MoRu3 (space group P63/mmc) was studied in r²SCAN+rVV10, where its volume per atom equals 13.9 Å³/atom. Within DFT (r2SCAN), CsRbInGaO4 (space group I-4, no. 82) (at 3 GPa) is found to have a volume per atom of 17.8 Å³/atom. Within DFT (PBEsol), LaSc3O6 (space group R-3, no. 148) is found to have a volume per atom of 13.8 Å³/atom. Ca3AsIBr2 (space group P4/mmm, no. 123) was studied in DFT (r2SCAN), where its volume per atom equals 31.3 Å³/atom. ordered Si2.5Ge0.5C2 (space group Cm, no. 8) was studied in DFT (PBEsol), where its volume per atom equals 11.9 Å³/atom. Within DFT (PBEsol), Ca2GaNbO6 (space group I4/m, no. 87) is found to have a volume per atom of 11.5 Å³/atom. Pt2Te2SeS (space group Pm) was studied in AM05, where its volume per atom equals 21.3 Å³/atom. Within MACE-MPA-0 (machine-learned potential), AgInAu2Sn2 (space group R3m, no. 160) is found to have a volume per atom of 24.3 Å³/atom. Ca3ZnAl3Sn2 (space group P-62m, no. 189) was studied in DFT (PBEsol), where its volume per atom equals 22.6 Å³/atom. 15R-SiC (space group R3m) (-0.8% biaxial strain in the (11-20) plane) was studied in MACE-MPA-0 (machine-learned potential), where its volume per atom equals 10.4 Å³/atom. Experimentally, unstrained SiC (P3m1) has a volume of 10.33 Å³/atom (diffraction). Within DFT (PBEsol), CaLaRhCo (space group Amm2, no. 38) is found to have a volume per atom of 22.6 Å³/atom. In2Te (space group Cmcm) (+1% biaxial strain in the (100) plane) was studied in DFT (r2SCAN), where its volume per atom equals 31.1 Å³/atom. GaAl4N2P3 (space group I-4m2, no. 119) ((001) biaxial strain, ε = +1.6%) was studied in DFT (LDA), where its volume per atom equals 15.5 Å³/atom. PtMn (space group R-3m) was studied in hybrid DFT (HSE06) (remark: not the ground state; doubtful), where its volume per atom equals 12.9 Å³/atom. Experiment gives PtMn (P4/mmm) a volume of 13.79 Å³/atom (diffraction). Within hybrid DFT (HSE06), MgAgAsO4 (space group Cmcm) is found to have a volume per atom of 12.2 Å³/atom. Within DFT (LDA), tetragonal silicon disulfide (space group I-42d, no. 122) ((110) biaxial strain, ε = +0.8%) is found to have a volume per atom of 20.6 Å³/atom. When unstrained SiS2 (I-42d) is measured, the volume is 21.34 Å³/atom (diffraction). Within PBEsol+D3, bismuth oxyselenide (space group I4/mmm, no. 139) ((110) biaxial strain, ε = -1.5%) is found to have a volume per atom of 18.1 Å³/atom. Experimentally, unstrained Bi2O2Se (I4/mmm) has a volume of 18.49 Å³/atom (diffraction). Pd3PtIn4 (space group Pm, no. 6) was studied in HSE12s+SOC, where its volume per atom equals 18.1 Å³/atom. RbScS2O8 (space group P-3m1, no. 164) was studied in SevenNet-0 (machine-learned potential), where its volume per atom equals 16.7 Å³/atom. ordered Sr0.5Ca0.5S (space group R-3m, no. 166) ((10-10) biaxial strain, ε = +3%) was studied in SCAN+rVV10, where its volume per atom equals 26.1 Å³/atom. Zn3Se2Te (space group P3m1, no. 156) was studied in Stillinger-Weber (force field), where its volume per atom equals 24.7 Å³/atom. Within DFT (r2SCAN), vacancy-ordered double perovskite rubidium hexachlorostannate is found to have a volume per atom of 29.1 Å³/atom. As measured, Rb2SnCl6 (Fm-3m) has a volume of 28.94 Å³/atom (diffraction). Within OFR2, TaRh2 (space group Cmmm, no. 65) is found to have a volume per atom of 14.7 Å³/atom. Within DFT (r2SCAN), K2CaIBr3 (space group Cm, no. 8) is found to have a volume per atom of 35.2 Å³/atom. Within optB88-vdW, ScInS2 (space group R-3m) is found to have a volume per atom of 22.7 Å³/atom. Within DFT (PBEsol), CrFe4 (space group I4/mmm, no. 139) is found to have a volume per atom of 10.9 Å³/atom. ordered Rb0.6Li0.4I (space group Immm, no. 71) was studied in mBEEF, where its volume per atom equals 39.9 Å³/atom. Within r²SCAN+D3(BJ), Hf2SnS4Se2 (space group Cm, no. 8) is found to have a volume per atom of 23.9 Å³/atom. Within DFT (PBEsol), Sr4Au4BiSb3 (space group P-43m, no. 215) is found to have a volume per atom of 28.1 Å³/atom. Within r²SCAN+rVV10, SrBeSbH (space group P3m1, no. 156) (-3% strain applied along the [0001] axis) is found to have a volume per atom of 18.7 Å³/atom. Within PET-OMat-S (machine-learned potential), ZrTi2NbGe2 (space group P4mm, no. 99) is found to have a volume per atom of 17.4 Å³/atom. Pb2Zn3CdO6 (space group C2, no. 5) was studied in AM05, where its volume per atom equals 13.2 Å³/atom.